DFT results

hexagonal CuSrGe (No. 194) by PBEsol => near-Fermi-level density of states (DOS, window half-width ≈ 0.2 eV) 0.803 states/eV per atom
Cu3Au-type MgPt$_3$ by MS-B86bl => V/N 14.9 A^3/atom; vs expt.: MgPt3 (P4/mmm): volume 14.00 Å³/atom (diffraction)
cubic InCoIrLu (No. 216) by r2SCAN => ρ 13.44 g/cm^3, average nearest-neighbor distance ⟨d$_{NN}$⟩ 2.789 Å, length of lattice vector a 6.442 Å, ⟨d$_{NN}$⟩ (Lu site, 8-fold coordination) 2.789 Å
1T-niobium ditelluride (No. 164), external pressure of 0.5 GPa by optB88-vdW => near-Fermi-level density of states (DOS, window half-width ≈ 0.2 eV) 0.714 states/eV per atom, average electron speed at the Fermi level 3.991 10⁵ m/s
rhombohedral InCdPS (No. 160), -1.2% [0001] uniaxial strain by r2SCAN => V/N 25.5 A^3/atom
triclinic GaZn$_3$ (No. 2) by HISS => near-Fermi-level density of states (DOS, window half-width ≈ 0.4 eV) 0.219 states/eV per atom
monoclinic PtZr$_2$Se$_3$STe$_2$ (No. 8) by r2SCAN+D3(BJ) => harmonic average of the effective mass of holes over crystal directions 0.327 m0, largest normal-mode wavenumber at the simulation cell's Brillouin-zone center 370.8 cm⁻¹
tetragonal PdWSi$_2$ (No. 123) by PBEsol (remark: without LO-TO splitting) => highest optical phonon frequency at Γ 346 cm⁻¹
orthorhombic PdY$_2$Si (No. 38) by rev-vdW-DF2 => enthalpy of formation -0.88 eV atom⁻¹
BaV2O6 (C2/m) by MACE-MPA-0 (machine-learned potential) => V/N 19.1 A^3/atom
orthorhombic ordered Cd$_{0.25}$Mg$_{0.5}$Zn$_{0.25}$Se$_{0.25}$Te$_{0.75}$ (No. 38) by PBEsol => computed smallest valence-to-conduction band gap at the same k-point 0.645 eV
MgIn2Cl4 (C2/m) by r2SCAN+rVV10 (remark: without LO-TO splitting) => highest optical phonon frequency at Γ 300 cm⁻¹
hexagonal Co$_3$Si (No. 194), +1.2% [0001] uniaxial strain by r2SCAN => lowest zone-centre optic mode frequency (negative when imaginary) 55.13 cm⁻¹
La4O4TeS (Cmmm), +1.6% biaxial strain in the (100) plane, other dimensions held by HSE06 => computed bandgap 3.19 eV
Ca3EuSn8 (P-3m1) by PET-OMat-S (machine-learned potential) => bulk modulus B 35 GPa
tetragonal SnAlMn (No. 107) by WC => enthalpy of formation 0.01 eV atom⁻¹
In2Al2N3As (Pm) by LDA => V/N 15.1 A^3/atom
monoclinic LiC$_2$Se$_2$ (No. 12) by PBEsol => lowest zone-centre optic mode frequency (negative when imaginary) 23.94 cm⁻¹
cubic Ru$_4$ZrMg (No. 216), (001) biaxial strain, ε = +2% by HSE06 => lowest zone-centre optic mode frequency (negative when imaginary) -62.27 cm⁻¹
Sc6AlN7 (Immm), -1.6% biaxial strain in the (001) plane by HSE06 => length of lattice vector a 3.077 Å, unit cell dimension b 4.389 Å, unit-cell parameter c 22.05 Å, ρ 4.404 g/cm^3, average nearest-neighbor distance ⟨d$_{NN}$⟩ 2.169 Å, distance from nitrogen to the closest atom in its first coordination shell 2.110 Å
rhombohedral GaInMg$_3$O$_6$ (No. 160) by r2SCAN (remark: without LO-TO splitting) => highest optical phonon frequency at Γ 699 cm⁻¹
orthorhombic PdK$_2$Cl$_3$Br (No. 38) by vdW-DF3-opt2 => V/N 28.8 A^3/atom
orthorhombic Ir$_6$Hf$_3$InMg$_2$ (No. 71) by PET-OMat-S (machine-learned potential) => enthalpy of formation -0.76 eV atom⁻¹
tetragonal AlGa$_2$Zr (No. 123) by MS-B86bl => V/N 17.1 A^3/atom
rhombohedral AuBa$_2$N (No. 160) by PBEsol => V/N 27.0 A^3/atom
rhombohedral ordered Cd$_{0.25}$Zn$_{0.75}$O (No. 160), external pressure of 3 GPa by PBEsol (remark: doubtful: the gap is so narrow that the bands may be crossed or inverted) => computed bandgap 0.09 eV; vs expt.: Cd0.25Zn0.75O (alloy, P63mc): band gap 2.46 eV (film, near-band-edge luminescence)
orthorhombic cesium lead tribromide (No. 62) by r2SCAN => V/N 38.5 A^3/atom; vs expt.: volume 39.66 Å³/atom (293 K, diffraction)
rhombohedral Al$_2$Ga$_5$P$_3$Sb$_4$ (No. 160), (0001) biaxial strain, ε = -3% by PET-OMAD-S (machine-learned potential) (remark: without LO-TO splitting) => highest optical phonon frequency at Γ 422 cm⁻¹
rock salt scandium mononitride, (110) biaxial strain, ε = -3% by r2SCAN => ρ 4.507 g/cm^3, average nearest-neighbor distance ⟨d$_{NN}$⟩ 2.182 Å, distance from scandium to the closest atom in its first coordination shell 2.182 Å, maximum distance from Sc to its first-shell neighbors 2.232 Å, out-of-plane strain normal to (110) 1.472 %; vs expt.: unstrained ScN (cubic, Fm-3m): density 4.21 g/cm³ (theoretical density)
tetragonal SrLiNaSiO$_4$ (No. 82), (001) in-plane biaxial strain of -3%, no out-of-plane cell relaxation by LDA => computed bandgap 4.96 eV
rhombohedral ZnSrC$_2$O$_6$ (No. 148) by MACE-MPA-0 (machine-learned potential) => second-order elastic constant C$_{44}$ 26.14 GPa, ν (Hill average) 0.345, speed of sound (longitudinal, polycrystalline) 5.681 km s⁻¹, v$_t$ (polycrystal) 2.761 km s⁻¹, elastic-constant Debye temperature T$_D$ 402.3 K
trigonal AlSrNaF$_6$ (No. 149) by LDA => V/N 13.3 A^3/atom; vs expt.: AlSrNaF6 (Pna21): volume 12.72 Å³/atom (diffraction)